DFT results

- Mn6InSnC2 in No. 123: rSCAN (remark: doubtful: it includes the strain energy of another functional's geometry) ΔEf 0.03 eV/atom
- ordered As2S2Te0.5Se0.5 in No. 44, -3% [100] uniaxial strain: r2SCAN+D3(BJ) V/N 27.4 Å³/atom
- PtCo3GeS2 in No. 166: DFT (LDA) density of states N(E) averaged over approximately EF ± 0.2 eV 1.129 states/eV per atom, spin polarization ratio near the Fermi energy 1.30 %, max. atomic spin moment ms 0.457 μ_B
- Ho2Eu2C5 in No. 55: PBE+U V/N 17.8 Å³/atom
- rock-salt GaP, at a pressure of 1.5 GPa: DFT (LDA) V/N 16.1 Å³/atom [experiment: GaP (F-43m) at ambient pressure: volume = 20.24 Å³/atom (diffraction)]
- TaNbC2 in P-6, -1.6% biaxial strain in the (0001) plane: DFT-PBEsol density of states N(E) averaged over approximately EF ± 0.4 eV 0.511 states/eV per atom, energy difference ΔE with respect to the unstrained lattice 7.722 meV atom⁻¹, average in-plane stress (tensile positive) -7.002 GPa
- Mg2CdWO6 in No. 44: DFT-PBEsol (remark: without LO-TO splitting) highest optical phonon frequency at Γ 841 cm-1
- ordered Cd0.5Mg0.5S in No. 160: HSE06@PBE calculated band gap 2.76 eV